Calculated properties

We ran r2SCAN meta-GGA on Ba₂SrRuO₆ (R3̄) (remark: not the ground state) and found that its magnetic moment is 0.20 μ_B/atom. When Ti₃Rh₂Pd (P4/mmm) is calculated with DFT (PBEsol), the magnetic moment is 0.04 μ_B/atom. We ran r2SCAN meta-GGA on CaLaCeZn (I4/mmm) and found that its magnetic moment is 0.48 μ_B/atom. When FeAlH₆ (R3̄) is calculated with HSE03, the magnetic moment is 0.12 μ_B/atom. We ran DFT-LDA on CaMnF₆ (R3̄) (-3% uniaxial strain along [0001]) and found that its magnetic moment is 0.38 μ_B/atom. When MgMn2Se2Te (Imm2) is calculated with r2SCAN meta-GGA (remark: not the ground state), the magnetic moment is 1.67 μ_B/atom. We ran optB88-vdW on RbReCl₆ (R3̄) and found that its magnetic moment is 0.25 μ_B/atom. Measurements on CuSeO3 (Pnma) at ambient pressure find a saturation moment per atom of 0.14 μB (powder, magnetometry). We ran HSE06+D3(BJ) on copper selenite (P1̄) (at 4 GPa) (remark: not the ground state) and found that its magnetic moment is 0.20 μ_B/atom. We ran AM05+U on cuprous chromite (Cmcm) (at 1.5 GPa) and found that its magnetic moment is 0.00 μ_B/atom. When FePdCu2 (P4mm) (+1% uniaxial strain along [100]) is calculated with r2SCAN meta-GGA, the magnetic moment is 0.83 μ_B/atom. We ran HSE06 hybrid DFT on TiCu3 (Pm-3m) and found that its magnetic moment is 0.59 μ_B/atom. We ran DFT (PBEsol) on NbTi₃CN₃ (P3m1) (remark: doubtful: two programs disagree under PBEsol) and found that its magnetic moment is 0.10 μ_B/atom. In experiments on unstrained ScCo2Sn (Fm-3m), the saturation moment per atom is 0.255 μB (at 4.2 or 5 K). We ran MS1 on ScCo₂Sn (Fm3̄m) (+1.5% biaxial strain in the (001) plane) and found that its magnetic moment is 0.41 μ_B/atom. We ran DFT (PBEsol) on Ni4Au (R-3m) (at 6 GPa) and found that its magnetic moment is 0.47 μ_B/atom. We ran r2SCAN+rVV10 on FeRh2In (P4/mmm) (-3% uniaxial strain along [100]) and found that its magnetic moment is 1.15 μ_B/atom. When CrNi2 (P63/mmc) is calculated with DFT (PBEsol) (remark: doubtful), the magnetic moment is 0.07 μ_B/atom.